{"formula": "D88 Zr5Si3", "observed": "Debye temperature = 434 K (calorimetric, low-temperature specific heat)", "xc": "BEEF-vdW", "speed of sound for longitudinal waves [km/s]": 6.48, "transverse elastic wave velocity [km/s]": 3.82, "Debye characteristic temperature [K]": 470}
{"formula": "yttrium aluminum garnet (Y3Al5O12)", "observed": "highest zone-centre phonon = 857 cm⁻¹ (garnet, powder, 300 K, Raman spectroscopy)", "xc": "BEEF-vdW", "remark": "without LO-TO splitting", "ω_max(Γ) [cm⁻¹]": 835}
{"formula": "dicalcium magnesium disilicate (Ca2MgSi2O7)", "sg": "P-421m", "observed": "C11 = 175 GPa (295 K, piezoelectric resonance), C13 = 66 GPa (295 K, piezoelectric resonance)", "xc": "BEEF-vdW", "shear modulus of a randomly oriented polycrystal [GPa]": 34.9, "isotropic Young's modulus [GPa]": 92.1, "Poisson's ratio of a randomly oriented polycrystal": 0.319, "C11 [GPa]": 145, "C12 [GPa]": 75.9, "C13 [GPa]": 43.9}
{"formula": "dirubidium carbonate (Rb2CO3)", "sg": "P21/c", "xc": "DFT (r2SCAN)", "lattice parameter a [Å]": 5.866, "lattice parameter b [Å]": 10.044, "unit-cell edge length c [Å]": 7.399, "lattice parameter β [deg]": 98.32}
{"formula": "neodymium orthoferrite (NdFeO3)", "xc": "hybrid DFT (HSE06)", "remark": "in its own antiferromagnetic order; 4f moments left out", "net magnetic moment μ [Bohr magnetons per atom]": 0.00}
{"formula": "ScAg2", "sg": "I4/mmm", "observed": "a = 3.519, c = 8.992 Å (MoSi2 type)", "xc": "DFT (r2SCAN)", "lattice parameter a [Å]": 3.532, "unit-cell edge length c [Å]": 8.924}
{"formula": "spinel ZnSc2S4", "xc": "RPBE", "E_f [eV per atom]": -1.54}
{"formula": "θ-CuAl2", "sg": "I4/mcm", "observed": "formation enthalpy = -40.2 kJ/mol (θ)", "xc": "HSE06+D3", "E_f [eV per atom]": -0.13}
{"formula": "RbCu2VS4", "sg": "Ama2", "xc": "r2SCANh", "E_f [eV per atom]": -1.01}
{"formula": "1T-TiTe2", "sg": "P-3m1", "observed": "formation enthalpy = -0.736 eV/atom", "xc": "revPBE", "remark": "it relaxed far from the starting structure", "E_f [eV per atom]": -0.72}
{"formula": "Li2SO4·H2O", "sg": "P21", "xc": "HSE06+D3", "high-frequency dielectric constant ε_∞": 2.17}
{"formula": "spinel ZnGa2O4", "sg": "Fd-3m", "observed": "Young's modulus = 227 GPa (polycrystal)", "xc": "MS2", "shear modulus of a randomly oriented polycrystal [GPa]": 80.9, "isotropic Young's modulus [GPa]": 212, "Poisson's ratio of a randomly oriented polycrystal": 0.313, "C11 [GPa]": 256, "C12 [GPa]": 155, "C13 [GPa]": 155}
{"formula": "manganese tetraboride (MnB4)", "sg": "P21/c", "xc": "DFT (LDA)", "C33 [GPa]": 581, "C44 [GPa]": 257, "C66 [GPa]": 254}
{"formula": "Pd2Ga", "sg": "Pnma", "observed": "a = 5.493, b = 4.064, c = 7.814 Å (diffraction, on the paper's own axes)", "xc": "PBE+D3", "lattice parameter a [Å]": 5.476, "lattice parameter b [Å]": 4.062, "unit-cell edge length c [Å]": 7.789}
{"formula": "zinc-blende InP", "sg": "F-43m", "observed": "highest zone-centre phonon = 305 cm⁻¹ (zinc blende, single crystal, 300 K, Raman scattering)", "xc": "PET-OMat, harmonic, on a structure that the potential relaxed and DFT didn't", "remark": "without LO-TO splitting", "ω_max(Γ) [cm⁻¹]": 284}
{"formula": "xenotime yttrium(III) phosphate", "xc": "r2SCAN+rVV10", "remark": "the highest polar mode's", "ω_TO(Γ) [cm⁻¹]": 1062}
{"formula": "Zn3In2S6", "sg": "P3m1", "observed": "volume = 22.29 Å³/atom (diffraction)", "xc": "revTPSS", "atomic volume [Å³/atom]": 21.7}
{"formula": "3R-zirconium(II) chloride", "sg": "R3m", "observed": "ZrCl2 (phase not stated): formation enthalpy = -120 kcal/mol (single crystal, 298.15 K)", "xc": "DFT-PBE", "E_f [eV per atom]": -1.72}
{"formula": "cubic boron monoarsenide", "case": "structure relaxed with r2SCAN+D4", "observed": "refractive index = 3.04 (zincblende, at 908 nm)", "xc": "DFT (r2SCAN)", "remark": "of the electrons alone, at long wavelengths", "RI": 3.05, "optical anisotropy Δn": 0.000}
{"formula": "α-lanthanum metal", "observed": "shear modulus = 15 GPa (α, hexagonal), Young's modulus = 38 GPa (dhcp), Poisson's ratio = 0.288 (A3 (hexagonal))", "xc": "optB86b-vdW", "shear modulus of a randomly oriented polycrystal [GPa]": 17.8, "isotropic Young's modulus [GPa]": 43.8, "Poisson's ratio of a randomly oriented polycrystal": 0.233, "C11 [GPa]": 53.3, "C12 [GPa]": 19.5, "C13 [GPa]": 10.3}
{"formula": "α-potassium lutetium double tungstate", "xc": "HSEsol", "remark": "the highest polar mode's", "ω_TO(Γ) [cm⁻¹]": 961}
{"formula": "CrSb2", "sg": "Pnnm", "xc": "DFT (r2SCAN)", "speed of sound for longitudinal waves [km/s]": 4.29}
{"formula": "La5Ge3", "sg": "P63/mcm", "xc": "HSE06+D3", "spin magnetic moment of La [μ_B]": 0.13}
{"formula": "CoSb3", "sg": "Im-3", "observed": "highest zone-centre phonon = 275 cm⁻¹ (infrared reflectivity)", "xc": "rev-vdW-DF2", "remark": "without LO-TO splitting", "ω_max(Γ) [cm⁻¹]": 263}
{"formula": "stannite-type CZGeSe", "case": "geometry: r2SCAN", "observed": "Cu2ZnGeSe4 (I-4): band gap = 1.38 eV (powder, diffuse reflectance)", "xc": "HISS", "computed E_g (direct) [eV]": 1.22}
{"formula": "scandium trichloride (ScCl3)", "sg": "R-3", "observed": "cohesive energy = 4.45 eV per atom (heats of formation)", "xc": "DFT (r2SCAN)", "crystal cohesive energy [eV per atom]": 4.43}
{"formula": "rock-salt NaBr", "sg": "Fm-3m", "observed": "NaBr (Fm-3m): highest zone-centre phonon = 135 cm⁻¹ (film, far-infrared transmission)", "xc": "HSE06+D3", "remark": "without LO-TO splitting", "ω_max(Γ) [cm⁻¹]": 155}
{"formula": "lithium nitrate (LiNO3)", "sg": "R-3c", "xc": "PET-OMat (a learned potential that was trained on PBE), at its own relaxed structure and not DFT's", "atomic volume [Å³/atom]": 10.0}
{"formula": "tetragonal thallium indium selenide", "sg": "I4/mcm", "observed": "C11 = 42.11 GPa (single crystal, ultrasonic pulse-echo overlap), C12 = 12.59 GPa (single crystal, ultrasonic pulse-echo overlap), C13 = 8.93 GPa (single crystal, ultrasonic pulse-echo overlap)", "xc": "MS2", "shear modulus of a randomly oriented polycrystal [GPa]": 14.8, "isotropic Young's modulus [GPa]": 37.8, "Poisson's ratio of a randomly oriented polycrystal": 0.278, "C11 [GPa]": 43.8, "C12 [GPa]": 16.7, "C13 [GPa]": 16.0}
{"formula": "Ca5(BO3)3F", "sg": "Cm", "observed": "volume = 12.59 Å³/atom (diffraction)", "xc": "hybrid DFT (HSE06)", "atomic volume [Å³/atom]": 12.6}
{"formula": "hexagonal phosphoric anhydride", "sg": "R3c", "observed": "formation enthalpy = -713.2 kcal/mol, or -2.209 eV/atom (hexagonal (H form), 298 K)", "xc": "vdW-DF-cx", "E_f [eV per atom]": -1.97}
{"formula": "D019 yttrium trialuminide", "xc": "vdW-DF-cx", "atomic volume [Å³/atom]": 19.4}